Crystal  Space group  Case  Method  Remark  Result  observed
ordered Ge₀.₅Si₀.₅O₂(001) slab  P4̄2₁m, tetragonal  16.7 Å film  HSE06@PBE  -  theoretical band gap 2.77 eV  -
Ni₃AlBe₂  P3̄m1, trigonal  -  GGA-PBEsol  -  mean density of states in a window of roughly ±0.4 eV centred on E_F 0.490 states/eV per atom  -
Pd₃CoN  P4/mmm, tetragonal  -  PET-OMat-S (machine-learned potential)  -  average volume per atom 13.1 A^3/atom  -
Cs5Sr2Sb3  I4/mmm  (100) surface, 5.9 Å film  GGA-PBEsol  -  surface energy γ 0.22 J/m2  -
4H-SiC(101̄0) slab  -  10.7 Å film, hydrogen-capped  GGA-PBEsol  -  ionisation energy 4.96 eV  -
LiCl  Immm, orthorhombic  Zn incorporated on the Li sublattice, under +1.5% of biaxial strain in the (110) plane, 1 in 27  GGA-PBEsol  -  unit cell dimension a 3.582 angstrom; b 3.632 angstrom; cell parameter along the c axis 5.137 angstrom; average of the 6 shortest interatomic distances from the doping site 2.679 angstrom; change in average atomic volume 0.795 %  -
MoTa₂Si₆(001) slab  C222, orthorhombic  19.6 Å film  GGA-PBE  -  E_vac − E_F 3.96 eV  -
ordered In₀.₂Al₀.₈P₀.₆As₀.₄(010) slab  Cm, monoclinic  4.0 Å film  GGA-PBE  -  ionisation energy 5.72 eV  -
CuAu-type BiNa(110) slab  -  7.2 Å film  GGA-PBEsol  -  mean nearest-neighbour distance 3.373 angstrom; slab thickness between the outermost nuclei 5.496 angstrom; minimum distance between any two atoms 3.346 angstrom  -
AlCl₃  -  two-dimensional structure  DFT-LDA  -  electron affinity (EA) 2.67 eV  -
Zn2HfGeO6  R3  -  GGA-PBEsol  -  static k value 23.7  -
ScZnSi  P-6m2  neutral B interstitial, 36-atom cell  r2SCAN meta-GGA  -  largest displacement magnitude among host-lattice atoms 0.320 angstrom  -
SnRbCsI₄Br₂  I4̄m2, tetragonal  -  DFT-LDA  -  E_form -1.37 eV per atom  -
ordered Ta₀.₅Nb₀.₅Se₀.₇₅S₀.₂₅Te  -  two-dimensional structure  PBE+rVV10L  doubtful  E_vac − E_F 5.14 eV  -
TaHfTe₄  P2/m, monoclinic  two-dimensional structure, 3 layers  rev-vdW-DF2  -  mean density of states in a window of roughly ±0.2 eV centred on E_F 0.527 states/eV per atom  -
Mg₃As₂  P4₂/nmc, tetragonal  neutral As vacancy (site 1 of 3), 40-atom cell  HSE06 hybrid DFT  -  theoretical largest gap near E_F 0.538 eV; theoretical highest occupied to lowest unoccupied eigenvalue gap 0.200 eV; total spin moment per cell 1 μ_B; maximum local spin moment 0.032 μ_B  undoped Mg3As2 (cubic, Ia-3): band gap = 2.6 eV
L12-ordered PtFe₃  -  -  MEAM (force field)  -  average volume per atom 12.6 A^3/atom  volume = 12.97 Å³/atom (diffraction)
AlCd₂Ca₂As  P6̄, hexagonal  -  GGA-PBEsol  -  unit cell dimension a 7.440 angstrom; cell parameter along the c axis 8.677 angstrom  -
ordered Mg₀.₅Zn₀.₅Al₂O₄  F4̄3m, cubic  -  RPBE  -  average volume per atom 10.0 A^3/atom  -
MoW₂N₃(010) slab  Cm, monoclinic  5.7 Å film  r²SCAN+D3(BJ)-ATM  -  mean density of states in a window of roughly ±0.2 eV centred on E_F 0.287 states/eV per atom  -
ordered Cd₀.₅Hg₀.₅S₀.₅Se₀.₅(112̄0) slab  P3m1, trigonal  8.4 Å film  GGA-PBE  -  electron affinity (EA) 4.33 eV  -
NbZr₂C₂N  P3̄m1, trigonal  Ta incorporated on the Nb sublattice, 1 in 4  DFT-LDA  -  mean density of states in a window of roughly ±0.4 eV centred on E_F 0.268 states/eV per atom  -
Ge3Sn2SiN8  Pm  -  AM05  doubtful: it includes the strain energy of another functional's geometry  E_form -0.05 eV per atom  -
MoSeTe  P6₃mc, hexagonal  two-dimensional structure, 3 layers  r²SCAN+rVV10  doubtful: the gap is so narrow that the bands may be crossed or inverted  theoretical minimum direct band gap 0.142 eV  -